We ran HSE12 on Gd incorporated on the Ca sublattice in Ru2Ca2O7 (I4_1/amd, no. 141) (1 out of 8) and found that its maximum local spin moment is 6.904 Bohr magnetons.
We ran r2SCAN+rVV10+SOC on IrWNbTa2 (Fmm2, no. 42) and found that its computed bandgap is 0.00 eV.
We ran r2SCAN on Sr incorporated on the Ca sublattice in CuCaSb (P6_3/mmc, no. 194) (1 out of 8) and found that its lattice parameter a is 4.442 Å, its c lattice constant is 8.328 Å, its doped-site bond distance d_avg, averaged over the 12 nearest neighbours is 3.341 Å and its per-atom volume change ΔV/V0 is 1.540 %.
We ran PBEsol on LiBrF4 (I-4) and found that its elastic stiffness c13 is 6.60 GPa, its elastic stiffness c33 is 7.97 GPa, its elastic stiffness c44 is 3.11 GPa and its νH is 0.280.
When a neutral Ge vacancy (site 3 of 3) in Sn2Ge3Se2Te3 (R3m) (40-atom cell) is calculated with r2SCAN+SOC, the computed largest Eg near the Fermi energy is 0.257 eV and the computed energy gap between occupied and unoccupied states is 0.000 eV.
We ran PET-OMAD-S (machine-learned potential) on BiAuBaSe3 (P2_1/m, no. 11) and found that its formation energy per atom is -0.82 eV/atom.
In experiments on bulk SiO2 (P42/mnm), the optical gap is 8.75 eV (single crystal, 290 K, optical absorption threshold). We ran HSE06 on the (001) facet of low cristobalite (SiO2) (film thickness 12.3 Å) and found that its computed Eg (direct) is 5.565 eV.
When SnCuPd2 (P4/mmm, no. 123) is calculated with r2SCAN+D3(BJ), the density of states within about 0.4 eV of the Fermi energy is 0.449 states/eV per atom.
We ran rigid-ion Morse (force field) on the (001) facet of Mg2SiO4 (Fddd, no. 70) (film thickness 8.1 Å) and found that its surface energy per unit area is 1.41 J m⁻².
When ordered Cd0.75Mg0.125Zn0.125S0.75Se0.25 (Fmm2, no. 42) is calculated with HSE06, the mixing energy relative to Cd3ZnS3Se and Cd3MgS3Se in the Pmm2 structure is -0.245 meV atom⁻¹.
We ran PBEsol on a (11-20) film of LaCrAs2 (about 8 Å thick (on the ordered crystal's own axes), with Pr for the outermost La) and found that its magnetic moment per atom is 1.00 μ_B/atom.
Measurements on Li2O (Fm-3m) find a band gap of 8.0 eV. When anticotunnite Li2O is calculated with r2SCAN, the computed largest Eg near the Fermi energy is 6.794 eV and the computed energy gap between occupied and unoccupied states is 6.794 eV.
When Zn incorporated on the Ga sublattice in GaAgBaGe2 (I-4m2, no. 119) (1 out of 5) is calculated with r2SCAN, the density of states within about 0.4 eV of the Fermi energy is 0.250 states/eV per atom.
We ran HSE06 on Zn3PdY3Ge2 (P31m, no. 157) and found that its density of states within about 0.4 eV of the Fermi energy is 0.294 states/eV per atom.
When Al2CuO4 (I4_1/amd, no. 141) is calculated with r2SCAN (remark: doubtful: it relaxed to a cell whose proportions differ from the given one's by over 8%), the density of states within about 0.4 eV of the Fermi energy is 0.137 states/eV per atom, the spin polarization near the Fermi level is -90.97 % and the maximum local spin moment is 0.711 Bohr magnetons.
We ran HSE06 on Al4Cr3 (I4/mmm, no. 139) and found that its computed bandgap is 0.00 eV.
When InCu4Tb (F-43m, no. 216) is calculated with PBEsol+SOC, the density of states within about 0.4 eV of the Fermi energy is 1.097 states/eV per atom, the maximum local spin moment is 5.685 Bohr magnetons and the magnitude of the largest atomic orbital magnetic moment is 1.787 Bohr magnetons.
When Ni3Pt2Fe3 (P4mm, no. 99) is calculated with r2SCAN, the density of states within about 0.4 eV of the Fermi energy is 0.698 states/eV per atom, the spin polarization near the Fermi level is -60.82 % and the maximum local spin moment is 3.261 Bohr magnetons.
When a neutral Ga-site vacancy (site 3 of 3) in Ga8RhSc2 (Cmmm, no. 65) (periodic cell with 33 atoms) is calculated with r2SCAN, the density of states within about 0.4 eV of the Fermi energy is 0.331 states/eV per atom.
We ran PET-MAD-S 1.6 (machine-learned potential) on In2CuAu3Sn3 (P3m1) and found that its cell volume per atom is 22.7 Å³ per atom.
We ran LDA on the (11-20) facet of Al2Cu3Pt2 (R3m, no. 160) (film thickness 6.9 Å) and found that its density of states within about 0.2 eV of the Fermi energy is 0.510 states/eV per atom.
When an isolated sheet of Sb3AsS6 (Pmc2_1, no. 26) (1L) is calculated with LDA (remark: doubtful), the E_vac − E_CBM is 4.92 eV.
We ran optB88-vdW on VMoW2S8 (Imm2, no. 44) (remark: doubtful) and found that its density of states within about 0.4 eV of the Fermi energy is 0.288 states/eV per atom.
We ran r2SCAN on the (10-10) facet of Ga3CoZr2 (P6_3/mmc, no. 194) (film thickness 9.0 Å) and found that its work function is 3.67 eV.
We ran optB88-vdW on AlIn2P2As (P3m1, no. 156) and found that its computed largest Eg near the Fermi energy is 0.483 eV and its computed energy gap between occupied and unoccupied states is 0.483 eV.
When an isolated sheet of SbSeCl (C2/m, no. 12) (2-layer) is calculated with HISS, the E_vac − E_CBM is 4.72 eV.
We ran MACE-MPA-0 (machine-learned potential) on Zn8Pd6IrCo (I4/mmm, no. 139) (remark: doubtful: it relaxed to a cell whose proportions differ from the given one's by over 8%) and found that its ΘD (elastic) is 239.3 K.
When a (100) slab of Ga2Mo2Hf (approximately 10 Å thick, indexed in the unit cell of the ordered structure) is calculated with PBEsol, the work function is 4.42 eV.
We ran PBEsol on the (001) facet of CrSr2N3 (P-1, no. 2) (film thickness 6.0 Å) and found that its E_vac − E_CBM is 2.08 eV.
We ran HSE06 on S incorporated on the Se sublattice (next to 3 Be and 1 Mg) in Be2MgSe3 (Cc, no. 9) (16.7% S-doped) and found that its computed largest Eg near the Fermi energy is 3.489 eV and its computed energy gap between occupied and unoccupied states is 3.489 eV.
When a (101) slab of Al4AuPd (approximately 14 Å thick, {111} in cubic notation, with gallium replacing the outermost aluminum) is calculated with r2SCAN, the computed bandgap is 0.00 eV.
When Si incorporated on the N sublattice in WNa5NO4 (Cmc2_1, no. 36) (1 out of 4) is calculated with r2SCAN+D3(BJ), the net magnetic moment of the simulation cell (spin only) is 1 Bohr magnetons and the maximum local spin moment is 0.281 Bohr magnetons.